Computed values

[GW (G0W0@PBEsol)] YScAl2O6 [P-3m1]: theoretical energy gap = 5.64 eV
[DFT (LDA)] HfSSe, 2D form: mean distance to the closest neighbouring atom = 2.551 Å, distance between the outermost atomic planes = 2.996 Å, lattice parameter along the a axis = 3.619 Å, average Hf-site bond length (6 nearest neighbors) = 2.573 Å
[rSCAN] WMo [Ama2] (remark: doubtful): average DOS within approximately ±0.2 eV of the Fermi level = 0.397 states/eV per atom
[DFT-PBEsol] MnFe [P4/mmm], +0.8% uniaxial strain along [001] (remark: doubtful; without LO-TO splitting): maximum zone-center phonon frequency (no LO-TO splitting) = 171 cm⁻¹
[SevenNet-l3i5 (machine-learned potential)] InAl2Sb3 [P3m1], +1% uniaxial strain along [0001]: mean atomic volume = 32.4 Å3/atom
[MACE-MPA-0 (machine-learned potential)] PbSiCSn [Pmn2_1]: lowest zone-center optical phonon frequency (negative if imaginary) = 26.34 cm⁻¹
[AM05] PbSi6C4Ge3 [R3m], on the lattice of SnSi6C4Ge3: average DOS within approximately ±0.4 eV of the Fermi level = 0.244 states/eV per atom
[rSCAN] platinum monogermanide [F-43m]: mean atomic volume = 21.6 Å3/atom; vs experiment: PtGe (Pnma): volume = 16.08 Å³/atom (diffraction)
[DFT-PBEsol] MnFe2Pt4Ni5 [P4mm], -1.5% uniaxial strain along [001]: average transverse strain = 0.539 %
[PBEsol+U] cubic perovskite barium titanate: theoretical min. direct gap = 2.211 eV; vs experiment: band gap = 3.41 eV (thermal gap from high-temperature equilibrium conductivity (above 600 C), conductivity minimum vs PO2)
[DFT-r2SCAN] Pb2ScNbO6 [Amm2]: effective mass of electrons = 1.14 m0
[DFT-PBE] magnesium chloride [P4_2/mnm], +2% biaxial strain in the (001) plane, other dimensions held: theoretical min. direct gap = 4.370 eV; vs experiment: unstrained MgCl2 (R-3m): band gap = 9.2 eV
[DFT-r2SCAN] ErBaPI2 [P-6m2], at 6 GPa: average DOS within approximately ±0.2 eV of the Fermi level = 0.520 states/eV per atom, spin polarization near EF = -75.28 %, largest single-site spin moment (m_max) = 2.843 μB
[DFT-PBE] Hf2TiSnO8 [P-42m] (remark: without LO-TO splitting): maximum zone-center phonon frequency (no LO-TO splitting) = 709 cm⁻¹
[DFT-PBEsol] VPd3 [Pm-3m]: mean atomic volume = 14.1 Å3/atom; vs experiment: VPd3 (I4/mmm): volume = 14.34 Å³/atom (diffraction)
[AM05] Hg2SeTe [R3m]: mean atomic volume = 32.4 Å3/atom